Computed values

- Ti5Mn2C3 in R-3m: PBE highest spin magnetic moment among all atomic sites 3.200 μB
- FeZnAsCl in Cm, with the lattice vectors of MnZnAsCl: PBE+D3(BJ) highest spin magnetic moment among all atomic sites 3.213 μB
- RuFeAl2 in P4/mmm, at p = 4 GPa: PBEsol (remark: doubtful) highest spin magnetic moment among all atomic sites 0.813 μB
- perovskite rubidium manganese fluoride in Pm-3m, (001) in-plane biaxial strain of +0.8%: PBE highest spin magnetic moment among all atomic sites 4.411 μB, E(ε) − E(0) 0.287 meV/atom, ⟨σ∥⟩ (tension positive) 0.842 GPa
- Ni3NF12 in Im-3m: PBE+U highest spin magnetic moment among all atomic sites 1.700 μB
- RhNi2Zn2C2 in Pbam: PBE highest spin magnetic moment among all atomic sites 0.000 μB
- K2MnCoF6 in P4/mmm: HSE06 (remark: not the ground state) highest spin magnetic moment among all atomic sites 4.190 μB
- VSnS4 in P3m1: LDA highest spin magnetic moment among all atomic sites 0.994 μB
- cubic calcium manganite, at p = 2.5 GPa: PBEsol highest spin magnetic moment among all atomic sites 2.157 μB; vs lab value: CaMnO3 (Pnma) at ambient pressure: ordered moment 2.6 μB (for Mn)
- Na2MnGe3O9 in P63/m: PBE+U highest spin magnetic moment among all atomic sites 3.090 μB
- manganese selenide in R-3m, (0001) in-plane biaxial strain of +1.5%: AM05+U highest spin magnetic moment among all atomic sites 4.479 μB
- YCrFe11 in Imm2: PBE highest spin magnetic moment among all atomic sites 2.440 μB
- ZrCr6AlSn5 in P-6m2: PBE highest spin magnetic moment among all atomic sites 0.000 μB
- Mn3CoAg3O8 in P-1: PBE+U highest spin magnetic moment among all atomic sites 3.910 μB
- LiSnV2F9 in C2/c: PBE+U highest spin magnetic moment among all atomic sites 1.910 μB
- NiAs-type chromium antimonide, antiferromagnetic order between adjacent (0001) planes: PBEsol highest spin magnetic moment among all atomic sites 2.597 μB, direction-averaged Drude plasma frequency 2.464 eV, basal-plane Drude plasma energy ħω_p 2.588 eV, free-carrier plasma energy in the c direction 2.194 eV, mean ρ0 × λ over crystal directions 33.18 10⁻¹⁶ Ω m², in-plane ρλ product 30.45 10⁻¹⁶ Ω m²; vs lab value: CrSb (P63/mmc): ordered moment 2.7 μB (for Cr, 298 K, neutron diffraction)
- VO2 in Pnma: r²SCAN highest spin magnetic moment among all atomic sites 1.096 μB
- lithium iridate in C2/m: AM05 highest spin magnetic moment among all atomic sites 0.339 μB; vs lab value: Li2IrO3 (Fddd): ordered moment 0.47 μB (for Ir, for a moment that rotates on an ellipse, at 5.6 K, by neutron diffraction, on a powder)
- MnPS3 in C2/m, +2.4% biaxial strain in the (001) plane: optB88-vdW highest spin magnetic moment among all atomic sites 4.287 μB, E(ε) − E(0) 9.353 meV/atom, ⟨σ∥⟩ (tension positive) 2.933 GPa; vs lab value: unstrained MnPS3 (C2/m): ordered moment 4.43 μB (for Mn, by neutron diffraction)
- IrNi in P4/mmm, with the lattice vectors of CoNi: LDA highest spin magnetic moment among all atomic sites 0.000 μB
- nickel(II) iodide in C2/m: PBE highest spin magnetic moment among all atomic sites 1.272 μB; vs lab value: ordered moment 1.6 μB (for Ni, 4.2 K)
- LiSrTiH6 in F-43m: AM05 highest spin magnetic moment among all atomic sites 0.780 μB
- Sr3MnPtO6 in R-3c: PBE+U highest spin magnetic moment among all atomic sites 4.580 μB
- Na6MnTe4 in P63mc, spins ferromagnetic: RPBE highest spin magnetic moment among all atomic sites 4.429 μB